{"compound": "PdBa₂Si", "space_group": "#160", "method": "r²SCAN+rVV10", "mass per unit volume [g/cc]": 4.56, "decomposition energy (negative if stable) [meV/atom]": 40, "cohesive energy (E_coh) [eV/atom]": 4.01, "N(EF) [per eV per atom]": 0.42}
{"compound": "clinopyroxene ZnSiO₃", "space_group": "#15", "observed": "formation enthalpy -1262 kJ/mol (monoclinic, 298 K)", "method": "r2SCAN meta-GGA", "formation energy from the elements [eV/atom]": -2.46}
{"compound": "tetragonal InTlTe₂", "observed": "volume 32.28 Å³/atom (diffraction)", "method": "r2SCAN meta-GGA", "mean atomic volume [Å3/atom]": 32.8}
{"compound": "NbAl₂₄Y₇O₄₈", "space_group": "#1", "method": "r2SCAN meta-GGA", "modulus of elasticity in shear [GPa]": 90, "Young's modulus E [GPa]": 229}